DFT results

Q: What does HSEsol give for a neutral germanium vacancy (V_Ge) (site 4 of 6) in SnSi5Ge6 (Cm, #8) (36-atom cell)?
A: The net spin moment of the cell is 1.991 μB and the largest spin moment on one atom is 0.134 μB.

Task: estimate the r²SCAN result for TiV3O8 (Cmmm).
Answer: lattice constant a 6.419 Å, lattice constant b 6.452 Å and lattice constant c 5.735 Å

Task: estimate the LDA result for a tin-on-bismuth substitution (Sn_Bi) (4-fold site) in Bi13O20 (I23, #197) (1 in 13).
Answer: density of states within about 0.4 eV of the Fermi level 0.000 states/eV per atom

Task: estimate the GGA-PBE result for a neutral H interstitial in CaS (I4/mmm) (under -1.5% of biaxial strain in the (001) plane, 32-atom cell).
Answer: net spin moment of the cell 1 μB and largest spin moment on one atom 0.207 μB

Q: What does GGA-PBE give for Si8C7Ge (Pm, #6)?
A: The density of states within about 0.4 eV of the Fermi level is 0.081 states/eV per atom.

Task: estimate the GGA-PBEsol result for a neutral native gallium interstitial (Ga_i) in Ga2CuAgO4 (P-6m2, #187) (32-atom cell, from the pure elements).
Answer: defect formation energy 2.55 eV

Q: What does rVV10 give for an iodine-on-sulfur substitution (I_S) (site 3 of 3) in W2S3Se (P3m1, #156) (1 in 12)?
A: The substitution energy is 2.35 eV.

Task: estimate the optB88-vdW result for SnSi2CGe2 (100) (Imm2, #44) (3.6 Å film).
Answer: electron affinity 3.95 eV

Q: What does r²SCAN give for ScTaO4 (scandium orthotantalate) (Pc, #7) (remark: doubtful: it includes the strain energy of another functional's geometry)?
A: The energy of formation is -3.48 eV per atom.

Q: What does optB86b-vdW give for GaScN2 (11-20) (P3m1, #156) (10.1 Å film)?
A: The electron affinity is 2.71 eV.

Task: estimate the SevenNet-l3i5+D3(BJ) (machine-learned potential) result for a nanosheet of As2Se3 (diarsenic triselenide) (C2/m, #12) (3 layers).
Answer: cleavage energy 0.44 J/m²

Task: estimate the GGA-PBE result for a neutral tin vacancy (V_Sn) in SnCdF6 (R-3, #148) (under +1.2% of biaxial strain in the (0001) plane, 32-atom cell).
Answer: largest spin moment on one atom 0.735 μB

Task: estimate the SevenNet-l3i5 (machine-learned potential) result for B2 ZnTi (110) (6.6 Å film).
Answer: surface energy 1.42 J/m²

Q: What does GGA-PBE give for SnPb4MgS6 (110) (P2/m, #10) (7.2 Å film)?
A: The surface energy is 0.28 J/m².

Task: estimate the GGA-PBE result for GeZrO4 (010) (Cmmm, #65) (6.7 Å film).
Answer: ionization potential 7.52 eV

Task: estimate the GGA-PBE result for a (001) thin film of NiSi (nickel monosilicide) (about 11 Å thick, with Ge for the outermost Si).
Answer: density of states within about 0.2 eV of the Fermi level 0.396 states/eV per atom

Q: What does GGA-PBEsol give for a neutral palladium vacancy (V_Pd) in Al3Pd2 (C2/m, #12) (under -1.5% of biaxial strain in the (11-20) plane, 30-atom cell, Al-rich) (remark: doubtful)?
A: The defect formation energy is 0.67 eV.

Q: What does GGA-PBEsol give for Zn2Mg2S3Se (11-20) (P3m1, #156) (3.9 Å film)?
A: The electron affinity is 3.22 eV.

Q: What does vdW-DF-cx give for a sheet of orthorhombic GeS (Pnma) (3 layers)?
A: The computed smallest direct gap is 1.349 eV.
In the lab, bulk GeS (Pnma) shows a smallest direct gap of 1.6 eV (single crystal, room-temperature absorption).

Q: What does PET-OMAD-S (machine-learned potential) give for SnNa3 (I4/mmm, #139)?
A: The energy of formation is -0.14 eV per atom.

Task: estimate the RPBE result for Cd5SSe4 (R3m).
Answer: hole mass (harmonic mean over directions) 0.222 m_e

Task: estimate the PBE+D3(BJ) result for a neutral Li interstitial in InGa7Se8 (P3m1) (48-atom cell, from the pure elements) (remark: doubtful).
Answer: defect formation energy -0.37 eV

Task: estimate the LDA result for a (10-10)-oriented surface of ZrN (zirconium(III) nitride) (P63/mmc, #194) (5.5 Å film).
Answer: work function 3.67 eV
Experimentally, ZrN (Fm-3m) has a work function of 3.9 eV.

Task: estimate the GGA-PBEsol result for CsK3P2O6F2 (Pmn21).
Answer: volume 17.7 Å³ per atom